DFT results

r2SCAN0 gives Sr2Cs3Br2Cl5 in No. 139 an atomic volume of 39.0 A^3/atom.
r2SCAN+U predicts that VO2 in No. 87 has an atomic volume of 11.3 A^3/atom. In the lab, VO2 (P21/c) shows a volume of 9.84 Å³/atom (diffraction).
r²SCAN predicts that NbY2LiO6 in No. 14 has an atomic volume of 11.8 A^3/atom.
r²SCAN predicts that KNbS2 in P63/mmc has an atomic volume of 20.2 A^3/atom. In experiments on it, the volume is 19.65 Å³/atom (diffraction).
GGA-PBE gives cubic double perovskite TaScSr2O6 an atomic volume of 13.6 A^3/atom.
r²SCAN gives CoLi2O3 in No. 12 an atomic volume of 7.9 A^3/atom.
r2SCAN+rVV10 predicts that ThNI in No. 59 has an atomic volume of 30.1 A^3/atom.
r²SCAN gives Ba2H5P3O10 in No. 1 an atomic volume of 13.3 A^3/atom.
r²SCAN gives rhombohedral PbCsF3 an atomic volume of 22.1 A^3/atom. In experiments on PbCsF3 (R3c), the volume is 21.84 Å³/atom (diffraction).
r²SCAN gives CaNi2MnO6 in C2 an atomic volume of 11.6 A^3/atom.
r²SCAN predicts that Sc2NiPt in Fm-3m has an atomic volume of 16.7 A^3/atom.
r2SCAN+U predicts that Ni3LiNa2O8 in No. 166 has an atomic volume of 10.5 A^3/atom.